First-principles data

According to PBEsol, hexagonal Ta5Ge3 (space group No. 193) has a D_calc of 14.23 g/cm³, a ⟨dNN⟩ of 2.622 Å, a unit-cell parameter a of 7.571 Å, a lattice parameter c of 5.278 Å and an average distance from the Ge site to its 11 nearest neighbors of 2.782 Å. In experiments on Ta5Ge3 (P63/mcm), a = 7.6, c = 5.24 Å (D8_8). At the PBEsol level, cubic ZrTiSrPbO6 (space group No. 216) shows a D_calc of 6.770 g/cm³, a ⟨dNN⟩ of 2.141 Å, a unit-cell parameter a of 8.041 Å and an average distance from the Pb site to its 12 nearest neighbors of 2.843 Å. According to PBE, cubic ZnS has a D_calc of 4.010 g/cm³, a ⟨dNN⟩ of 2.358 Å, a unit-cell parameter a of 5.445 Å and an average distance from the S site to its 4 nearest neighbors of 2.358 Å. When it is measured, the density is 4.08 g/cm³ (cubic) and a = 5.41 Å (cubic (c-ZnS)). According to PBE+D3(BJ), ZnCl2 (space group P42/nmc) has a D_calc of 3.133 g/cm³, a ⟨dNN⟩ of 2.290 Å, a unit-cell parameter a of 3.678 Å, a lattice parameter c of 10.68 Å and a minimum pair distance r_min around Zn sites of 2.290 Å. Experiment gives it a density of 3.09 g/cm³ (β, calculated from lattice parameters) and a = 3.7, c = 10.67 Å (X-ray diffraction). At the PBEsol level, cubic Li7Mo (space group No. 225) shows a D_calc of 1.671 g/cm³, a ⟨dNN⟩ of 2.939 Å, a unit-cell parameter a of 8.313 Å and an average distance from the Li site to its 12 nearest neighbors of 2.939 Å. At the LDA level, monoclinic BiAgO2 (space group No. 11) shows a D_calc of 8.656 g/cm³, a ⟨dNN⟩ of 2.056 Å, a unit-cell parameter a of 6.438 Å, a unit cell dimension b of 3.523 Å, a lattice parameter c of 6.563 Å and a β (conventional cell) of 116.0 °. At the PBE level, spinel Y2CdSe4 (space group Fd-3m) shows a D_calc of 4.899 g/cm³, a ⟨dNN⟩ of 2.748 Å, a unit-cell parameter a of 11.80 Å and an average distance from the Cd site to its 4 nearest neighbors of 2.699 Å. As measured, it has a = 11.66 Å (experimental value from ICSD). According to PBEsol, tetragonal In2NAs (space group No. 115) has a D_calc of 6.254 g/cm³, a ⟨dNN⟩ of 2.324 Å, a unit-cell parameter a of 3.900 Å, a lattice parameter c of 5.560 Å and an average distance from the As site to its 4 nearest neighbors of 2.570 Å. At the PBE level, rhombohedral AlTaCSi (space group No. 160) shows a D_calc of 7.729 g/cm³, a ⟨dNN⟩ of 2.255 Å, a unit-cell parameter a of 3.052 Å, a lattice parameter c of 19.81 Å and an average distance from the Ta site to its 3 nearest neighbors of 2.228 Å. According to PBEsol, ScGaZnO4 (space group R3m) has a D_calc of 5.135 g/cm³, a ⟨dNN⟩ of 1.965 Å, a unit-cell parameter a of 3.274 Å, a lattice parameter c of 25.51 Å and an average distance from the Sc site to its 6 nearest neighbors of 2.136 Å. At the PBE level, orthorhombic MnPtFe (space group No. 44) (remark: not the ground state) shows a D_calc of 12.09 g/cm³, a ⟨dNN⟩ of 2.619 Å, a unit-cell parameter a of 2.846 Å, a unit cell dimension b of 3.311 Å, a lattice parameter c of 8.916 Å and an average distance from the Mn site to its 12 nearest neighbors of 2.730 Å. At the PBEsol level, hexagonal MgTe (space group No. 186) shows a D_calc of 3.775 g/cm³, a ⟨dNN⟩ of 2.789 Å, a unit-cell parameter a of 4.559 Å, a lattice parameter c of 14.85 Å and an average distance from the Mg site to its 4 nearest neighbors of 2.789 Å. As measured, MgTe (phase not stated) has a density of 3.86 g/cm³. At the rev-vdW-DF2 level, monoclinic GaBiSe2Te (space group No. 8) shows a D_calc of 6.218 g/cm³, a ⟨dNN⟩ of 2.580 Å, a unit-cell parameter a of 21.60 Å, a unit cell dimension b of 4.152 Å, a lattice parameter c of 6.729 Å and a β (conventional cell) of 92.91 °. At the PBEsol level, rock salt CsF ((001)-plane biaxial strain: +1%) shows a D_calc of 4.736 g/cm³, a ⟨dNN⟩ of 2.955 Å, a shortest F–X distance (X in the first shell) of 2.955 Å, a maximum first-shell bond length around fluorine of 3.002 Å and a perpendicular strain ε⊥ along the (001) normal of -0.571 %. In the lab, unstrained CsF (NaCl structure, Fm-3m) shows a density of 4.638 g/cm³ (298 K, X-ray density, X-ray diffraction). According to PBEsol, YAlN2 (space group R-3m) has a D_calc of 5.295 g/cm³, a ⟨dNN⟩ of 2.201 Å, a unit-cell parameter a of 3.195 Å, a lattice parameter c of 15.32 Å and an average distance from the Y site to its 6 nearest neighbors of 2.340 Å. According to PBE, orthorhombic GaSc6N7 (space group No. 71) has a D_calc of 4.585 g/cm³, a ⟨dNN⟩ of 2.230 Å, a unit-cell parameter a of 3.175 Å, a unit cell dimension b of 4.513 Å, a lattice parameter c of 22.12 Å and an average distance from the Ga site to its 6 nearest neighbors of 2.218 Å. At the rev-vdW-DF2 level, trigonal Zn2Sb2O5 (space group No. 164) shows a D_calc of 6.335 g/cm³, a ⟨dNN⟩ of 2.202 Å, a unit-cell parameter a of 3.318 Å, a lattice parameter c of 12.49 Å and an average distance from the Zn site to its 6 nearest neighbors of 2.225 Å. At the PBEsol level, hexagonal Co6WTa (space group No. 187) shows a D_calc of 13.09 g/cm³, a ⟨dNN⟩ of 2.461 Å, a unit-cell parameter a of 5.080 Å, a lattice parameter c of 4.078 Å and an average distance from the W site to its 12 nearest neighbors of 2.540 Å. According to PBE, FeCo2Pt (space group Fm-3m) has a D_calc of 12.10 g/cm³, a ⟨dNN⟩ of 2.543 Å, a unit-cell parameter a of 5.872 Å and an average distance from the Pt site to its 8 nearest neighbors of 2.543 Å. At the PBEsol level, rhombohedral HTaO3 (space group No. 148) shows a D_calc of 6.767 g/cm³, a ⟨dNN⟩ of 1.623 Å, a unit-cell parameter a of 4.933 Å, a lattice parameter c of 16.07 Å and an average distance from the H site to its 6 nearest neighbors of 2.037 Å. According to PBEsol, hexagonal AlScIn2O6 (space group No. 187) has a D_calc of 5.574 g/cm³, a ⟨dNN⟩ of 2.001 Å, a unit-cell parameter a of 3.358 Å, a lattice parameter c of 12.13 Å and an average distance from the In site to its 6 nearest neighbors of 2.203 Å. At the PBE+D3(BJ) level, trigonal GeSnS3Se (space group No. 156) shows a D_calc of 4.707 g/cm³, a ⟨dNN⟩ of 2.532 Å, a unit-cell parameter a of 3.582 Å, a lattice parameter c of 11.64 Å and an average distance from the Ge site to its 6 nearest neighbors of 2.470 Å. At the LDA level, tetragonal Al3GaSb4 (space group No. 121) shows a D_calc of 4.635 g/cm³, a ⟨dNN⟩ of 2.640 Å, a unit-cell parameter a of 6.114 Å and a lattice parameter c of 24.45 Å. At the PBEsol level, tetragonal CrCuBaYO5 (space group No. 99) shows a D_calc of 6.280 g/cm³, a ⟨dNN⟩ of 2.048 Å, a unit-cell parameter a of 3.855 Å, a lattice parameter c of 7.505 Å and an average distance from the Cr site to its 5 nearest neighbors of 1.927 Å.